DFT results

compound & space group & case & experiment & theory & calculated widest gap near the Fermi level [eV] & calculated gap between filled and empty levels [eV] \\
\hline
ordered Al$_{0.25}$In$_{0.75}$P & P-43m, #215 & neutral P$_{\mathrm{In}}$, 32-atom host supercell & Al0.25In0.75P (alloy, P63mc): band gap = 2.05 eV (nanostructure, 300 K, cathodoluminescence) & PBE+D3(BJ) & 0.485 & 0.485 \\
ScAl$_2$N$_3$ & P3m1, #156 & neutral N$_{\mathrm{Al}}$ (site 2 of 2), 24-atom host supercell & - & HSEsol & 1.061 & 1.061 \\